Calculated properties

Q: What does r2SCAN give for monoclinic Ca2V2O7 (C2/m)?
A: The ΔHf is -3.0 eV/atom.
Measurements on Ca2V2O7 (P-1) find a formation enthalpy of -3083 kJ/mol (298 K, Kubaschewski's thermochemical tables).

Q: What does LDA give for orthorhombic Ba3MgGe2 (010) (Ibam) (7.7 Å thick)?
A: The E_vac − E_CBM is 0.9 eV.

Q: What does r2SCAN give for the Li_Ag defect in tetragonal WPt6Ag (P4/mmm) (1 in every 4 substituted)?
A: The lattice constant a is 3.970 Å, the unit-cell parameter c is 7.755 Å, the mean dopant–neighbour distance over the 12 closest atoms is 2.783 Å and the atomic volume change ΔΩ/Ω0 is -0.992 %.

Q: What does OFR2 give for Ir substituting for Ru in Na4RuH6 (R-3c) (1 in 4) (remark: doubtful)?
A: The M_tot per cell is 0.408 μ_B and the maximum site-projected spin moment is 0.051 μ_B.

Q: What does r2SCAN+rVV10 give for tetragonal TiBi2 (101) (I4/mcm) (6.7 Å thick)?
A: The average DOS within approximately ±0.2 eV of the Fermi level is 0.681 states/eV per atom.

Task: estimate the r2SCAN+D3(BJ)-ATM result for the La_Sr defect in tetragonal SrTaNO2 (I4cm) (1 in every 8 substituted).
Answer: substitution energy E_sub -0.4 eV

Q: What does r2SCAN-L give for tetragonal Ti4Rh2Pt2CuAg3Al4 (I-42m) (remark: doubtful: it includes the strain energy of another functional's geometry)?
A: The ΔHf is -0.5 eV/atom.

Task: estimate the rev-vdW-DF2 result for Ga substituting for Pb in PbZnSe2 (P63mc) (1 in 8).
Answer: M_tot per cell 0.998 μ_B and maximum site-projected spin moment 0.244 μ_B

Q: What does rev-vdW-DF2 give for rutile-type WO2 (101) (7.1 Å thick)?
A: The workfunction is 4.2 eV.
When WO2 (P21/c) is measured, the work function is 4.95 eV.

Task: estimate the r2SCAN result for a neutral Zr-on-Au antisite (next to 5 Au and 5 Zr) in Zr2PdAu3 (P4mm) (24-atom cell).
Answer: mean radial shift ⟨Δr⟩ of the defect's first neighbours (negative if inward) 0.031 Å and largest displacement of a host atom 0.085 Å

Task: estimate the PBEsol result for the S_O defect in zircon-type ScVO4 (I41/amd) (1 in every 24 substituted).
Answer: calculated largest Eg near the Fermi energy 1.930 eV and calculated E_gap (HOMO-LUMO) 1.930 eV
Experiment gives undoped ScVO4 (I41/amd) an optical gap of 3.49 eV (77 K, lowest band of the luminescence excitation spectrum).

Q: What does HSE06 give for orthorhombic Hf5ZrZn2O2 (Amm2)?
A: The average DOS within approximately ±0.4 eV of the Fermi level is 0.420 states/eV per atom and the energy of mixing ΔE_mix (reference states: Zr3ZnO and Hf3ZnO, both in space group Cmcm) is -0.185 meV per atom.

Task: estimate the MS1 result for the Rh_i (q = 0) defect in tetragonal La2Rh4InSn3 (P-4m2) (30-atom supercell, elemental reference states) (remark: doubtful: it includes the strain energy of another functional's geometry).
Answer: formation energy 0.8 eV

Task: estimate the SevenNet-0 (machine-learned potential) result for IrCo2Cu2Al5 (C2/m).
Answer: compression modulus 109 GPa

Q: What does r2SCAN give for tetragonal GaSb (100) (I-4m2) (10.9 Å thick)?
A: The average DOS within approximately ±0.2 eV of the Fermi level is 0.334 states/eV per atom.

Task: estimate the HSE06 result for PbAt2 (P63mc).
Answer: electron effective mass 0.22 mₑ

Task: estimate the r2SCAN result for tetragonal Ti2Co2Cu2GaIn (P-4m2).
Answer: calculated band gap Eg 0.0 eV

Task: estimate the vdW-DF2 result for a (110) film of Ba2SrZn (~8 Å thick, outermost Ba replaced by La).
Answer: workfunction 3.1 eV

Task: estimate the optB86b-vdW result for hexagonal Mg2Ga (P63/mmc).
Answer: ΔHf -0.1 eV/atom
Measurements on Mg2Ga (P-62c) find a formation enthalpy of -35.1 kJ/mol (referred to solid Mg and solid Ga).

Q: What does PBEsol give for tetragonal Ti2VFe (P4/mmm)?
A: The volume is 14 Å^3/atom.

Task: estimate the PBEsol result for tetragonal ZrPd2Au (100) (I4/mmm) (6.0 Å thick).
Answer: average DOS within approximately ±0.2 eV of the Fermi level 0.894 states/eV per atom

Q: What does r2SCAN give for the Cu_Se (q = 0) defect (3-fold site) in rhombohedral Pt4CuSe8 (R-3m) (26-atom supercell, elemental reference states)?
A: The formation energy is 2.3 eV.

Q: What does PBEsol give for the N_O defect (site 1 of 4) in orthorhombic Zr2TiGeO8 (Cmm2) (1 in every 16 substituted)?
A: The M_tot per cell is 0.999 μ_B and the maximum site-projected spin moment is 0.533 μ_B.

Task: estimate the MS0 result for the v_Te (q = 0) defect in trigonal SnTe2 (P-3m1) (27-atom simulation cell) (remark: doubtful).
Answer: average DOS within approximately ±0.4 eV of the Fermi level 0.553 states/eV per atom